[WC] cotunnite-type BaH₂, (1 0 0) face, 9.9 Å film: electron affinity (EA) = 2.07 eV
[PBE0@PBE] rhombohedral NaNbO₃ in R3c, (112̄0) face, 8.1 Å film: electron affinity (EA) = 3.29 eV
[PBE+D3] wurtzite ZnTe in P63mc, (11-20) surface, 8.7 Å film: electron affinity (EA) = 3.01 eV; vs measured: ZnTe (F-43m): electron affinity = 3.5 eV (approximate value)
[DFT-r2SCAN] MgHf₂O₅ in Cmcm, (0 1 0) face, 10.4 Å film: electron affinity (EA) = 3.35 eV
[HSE06@PBE] PbSe in Cmcm, 2D sheet, 3 layers: electron affinity (EA) = 3.34 eV; vs measured: PbSe (Fm-3m): electron affinity = 4.2 eV
[DFT-r2SCAN] CuPt-type In₀.₅Al₀.₅P, (112̄0) face, 6.1 Å film: electron affinity (EA) = 4.77 eV
[vdW-DF-C09] LiSbSe₂, 2D sheet, under +1% of biaxial strain in its plane: electron affinity (EA) = 4.65 eV
[optB88-vdW] Hf2SSe3 in C2/m, sheet, 2 layers: electron affinity (EA) = 5.27 eV
[HSEsol] ordered In₀.₅Ga₀.₅Sb in P3m1, (112̄0) face, 8.9 Å film: electron affinity (EA) = 3.74 eV
[DFT-r2SCAN] BaTeS₂ in P4̄2₁m, (1 0 0) face, 14.4 Å film: electron affinity (EA) = 3.99 eV
[rSCAN] ZrTiPt₂Se₄Te₄, 2D sheet (remark: doubtful): electron affinity (EA) = 4.64 eV
[DFT-PBE] MnZnOS in P3m1, (112̄0) face, 5.5 Å film: electron affinity (EA) = 3.93 eV
[HSE06@PBE] baddeleyite (ZrO₂), (0 1 0) face, 7.8 Å film: electron affinity (EA) = 1.30 eV; vs measured: ZrO2 (phase not stated): electron affinity = 2.5 eV
[PW91] BSb, Al substituting for B in a sheet, 1 in 16 (remark: doubtful): electron affinity (EA) = 3.85 eV
[HSE06@PBE] Ag₂GeS₃ in Cmc2₁, (1 0 0) face, 17.5 Å film: electron affinity (EA) = 4.41 eV
[r2SCAN+rVV10] 2H-MoTe₂, 2D sheet, 1 layer: electron affinity (EA) = 3.91 eV; vs measured: MoTe2 (P63/mmc): electron affinity = 4.14 eV (film, 5.6 nm, UPS valence edge combined with the Tauc gap)
[DFT-PBEsol] Si2GeSn in P3m1, (11-20) surface, 4.1 Å film, hydrogen-capped: electron affinity (EA) = 3.04 eV
[PBE+D3(BJ)] WMoS4 in Pm, sheet, 3 layers (remark: doubtful): electron affinity (EA) = 4.26 eV
[HSEsol] MgO in Pm-3n, (001) surface, 9.4 Å film: electron affinity (EA) = 3.42 eV; vs measured: MgO (Fm-3m): electron affinity = 1 eV
[HSE06@PBE] Zn₃SeTe₂ in Imm2, (1 0 0) face, 8.4 Å film: electron affinity (EA) = 3.12 eV
[HSE06@PBE] Ga₂Se₃ in P6₁22, (0001) face, 6.4 Å film: electron affinity (EA) = 3.61 eV
[vdW-DF-cx] Ga3Al2As4Sb in R3m, (11-20) surface, 4.1 Å film: electron affinity (EA) = 3.53 eV
[PBE+D2] CdV₂O₆ in C2/m, (0 1 0) face, 3.6 Å film: electron affinity (EA) = 4.68 eV
[DFT-PBE] Hf2SnO6, sheet: electron affinity (EA) = 4.75 eV
[DFT-PBEsol] Ge₂PBr, 2D sheet: electron affinity (EA) = 4.25 eV
[SCAN] BiSbSTe₂, 2D sheet: electron affinity (EA) = 4.34 eV
[DFT (LDA)] GeCrTe₃ in R3̄, 2D sheet, 2 layers: electron affinity (EA) = 4.91 eV
[LAK] wurtzite MgTe, (101̄0) face, 15.8 Å film: electron affinity (EA) = 2.88 eV
[TPSS] tetragonal SiS2 in I-42d, (110) surface, 11.4 Å film: electron affinity (EA) = 4.24 eV
[vdW-DF2] HgCd₂ZnO₄ in P3m1, (112̄0) face, 6.9 Å film: electron affinity (EA) = 5.12 eV
[HSE06@PBE] r-BN in R3m, sheet, 4 layers (remark: doubtful): electron affinity (EA) = 1.32 eV; vs measured: BN (cubic, F-43m): electron affinity = -0.3 eV
[DFT-PBE] KLaTi₂O₆ in I4̄2m, (1 0 0) face, 8.3 Å film: electron affinity (EA) = 3.69 eV